DFT results

Q: What does PBEsol give for titanium tin sulfide (TiSnS₄) (P3m1)?
A: The theoretical band gap is 0.3 eV.

Task: estimate the TPSS result for Zr₂CSe MAX phase (remark: doubtful: it includes the strain energy of another functional's geometry).
Answer: formation energy -1.4 eV per atom

Task: estimate the PET-OMAD-S (machine-learned potential) result for a sheet of Sb4Se3Te3.
Answer: formation energy -0.2 eV per atom

Q: What does GFN1-xTB (tight binding) give for AlIn₃P₃As (P3m1) (uniaxially strained by +0.75% along [0001])?
A: The volume is 25 Å³ per atom.

Task: estimate the HSE03 result for yttrium scandium gallium nitride (YSc₄GaN₆) (P4mm).
Answer: theoretical smallest direct gap 0.797 eV

Q: What does PBEsol give for cobalt zinc telluride (CoZnTe₂) (R3m) (uniaxially strained by +3% along [11̄00])?
A: The lattice constant a is 4.216 Å, the lattice constant c is 20.15 Å, the density is 6.238 g/cm³, the mean distance to the nearest neighbour is 2.508 Å, the shortest distance from Te to its first shell of neighbours is 2.476 Å and the longest distance from Te to its first shell of neighbours is 2.633 Å.

Q: What does PBEsol give for an isolated sheet of ReMoNb₂SeS₇ (-1.5% in-plane biaxial strain)?
A: The mean distance to the nearest neighbour is 2.404 Å, the height between the outermost atoms is 3.367 Å, the shortest distance from Re to its first shell of neighbours is 2.347 Å and the longest distance from Re to its first shell of neighbours is 2.477 Å.

Q: What does PBEsol give for an isolated sheet of Sn₂SSe₃?
A: The lattice constant a is 3.765 Å, the lattice constant b is 6.514 Å, the mean distance to the nearest neighbour is 2.647 Å and the height between the outermost atoms is 3.209 Å.

Task: estimate the CHGNet 0.3.0 (machine-learned potential) result for Ru₄GeSi (P6̄m2).
Answer: volume 14 Å³ per atom

Task: estimate the HSE06 result for CsRbSnI6 (F-43m).
Answer: theoretical band gap 0.7 eV

Q: What does MACE-MPA-0 (machine-learned potential) give for L12 InPt3 (Pm-3m)?
A: The bulk modulus is 189 GPa.

Q: What does HSE06 give for WMoO6 (Pm) (remark: doubtful: it includes the strain energy of another functional's geometry)?
A: The energy relative to the P21/m order with 0% unlike pairs is -1.531 meV/atom.

Q: What does PBE give for the Cu-Al compound Cu₂Al₃ (P3̄m1) (-0.8% (0001) biaxial strain)?
A: The density of states within about 0.2 eV of the Fermi level is 0.261 states/eV per atom, the energy relative to the unstrained cell is 1.487 meV/atom and the mean in-plane stress, positive in tension is -1.995 GPa.

Q: What does SCAN give for monoclinic ZrO₂ (P2₁/c)?
A: The electron effective mass is 1.46 electron masses.

Q: What does LDA give for ZrSi₅N₈ (I4̄) (remark: doubtful: it includes the strain energy of another functional's geometry)?
A: The formation energy is -1.5 eV per atom.

Task: estimate the r2SCAN result for gallium aluminum phosphide (GaAlP₂) (Cm) (56% unlike-species pairs, Cm ordering).
Answer: volume 20 Å³ per atom

Task: estimate the r2SCAN result for Al₆N₅P (Cm).
Answer: formation energy -1.3 eV per atom

Q: What does PBE give for zinc cadmium tin oxide (ZnCdSn₄O₆) (Cm) (+1.5% (010) biaxial strain)?
A: The longest distance from O to its first shell of neighbours is 2.345 Å and the strain normal to the (010) plane is -0.177 %.

Q: What does PBEsol give for Ti₃TaSi₃Ge (Pmm2) (-1.2% (001) biaxial strain)?
A: The longest distance from Si to its first shell of neighbours is 2.954 Å and the strain normal to the (001) plane is 1.272 %.

Q: What does LAK give for La2AgZnSb4 (P-4m2)?
A: The density of states within about 0.2 eV of the Fermi level is 0.175 states/eV per atom.

Task: estimate the r2SCAN result for NaTl-type InLi.
Answer: lowest optical phonon at the zone centre (negative if imaginary) 133.5 cm⁻¹

Task: estimate the LDA result for magnesium zinc oxide (MgZn₃O₄) (P3m1) (+1% (0001) biaxial strain).
Answer: theoretical smallest direct gap 1.157 eV
In experiments on MgZn3O4 (alloy, P63mc), the band gap is 3.83 eV (film, optical absorption).

Task: estimate the LDA result for Al₂AsSb (P3m1).
Answer: bulk modulus 64 GPa

Q: What does PET-OMAD-S (machine-learned potential) give for niobium phosphide (NbP) (I4₁md)?
A: The shear modulus (Hill average) is 93.24 GPa, the Young's modulus (Hill average) is 237.9 GPa, the elastic constant C11 is 290.2 GPa, the elastic constant C12 is 153.2 GPa, the elastic constant C13 is 121.1 GPa and the elastic constant C33 is 237.2 GPa.
Experimentally, it has a C11 of 350 GPa (tetragonal non-centrosymmetric, single crystal, 77 K, ultrasound pulse-echo) and a C33 of 280 GPa (tetragonal, 1.8 K, ultrasound pulse-echo with density).

Q: What does LDA give for Rh?
A: The elastic constant C44 is 224.6 GPa, the Poisson's ratio (Hill average) is 0.256, the longitudinal speed of sound in a polycrystal is 6.627 km/s, the transverse speed of sound in a polycrystal is 3.794 km/s and the elastic Debye temperature is 530.3 K.
Experimentally, Rh (Fm-3m) has a C44 of 184 GPa (fcc, 300 K), a Poisson's ratio of 0.26 (fcc), a longitudinal speed of sound of 6190 m/s, a transverse speed of sound of 3470 m/s and a Debye temperature of 480 K (compiled low-temperature limit).

Task: estimate the r2SCAN result for RuCo2NiSi8 (Pmmm) (+1.5% biaxial strain in the (001) plane, other dimensions held).
Answer: theoretical band gap 0.0 eV

Task: estimate the PBE result for MnCo3 (P4/mmm) (+2% biaxial strain in the (001) plane).
Answer: volume 12 Å³ per atom

Task: estimate the LAK result for SnZn₂GeO₆ (C2/m) (under uniaxial strain of +2% in the [001] direction, other dimensions fixed).
Answer: theoretical smallest direct gap 2.311 eV

Task: estimate the r2SCAN result for cobalt mercury carbide (Co₃HgC) (Pm3̄m) (remark: doubtful).
Answer: volume 12 Å³ per atom

Q: What does PBE give for titanium silicide (TiSi) (Cmmm) (uniaxially strained by +0.8% along [001])?
A: The theoretical band gap is 0.0 eV.
Measurements on unstrained TiSi (Pnma) find a band gap of 0 eV (metallic, no gap).

Q: What does r2SCAN give for copper scandium aluminum oxide (Cu₂ScAlO₄) (P3̄m1)?
A: The theoretical band gap is 2.1 eV.

Task: estimate the PBEsol result for Hf4ZrN5 (R-3m).
Answer: lattice constant a 3.184 Å, lattice constant c 39.02 Å, density 12.73 g/cm³, mean distance to the nearest neighbour 2.241 Å, shortest distance from Zr to its first shell of neighbours 2.290 Å and longest distance from Zr to its first shell of neighbours 2.290 Å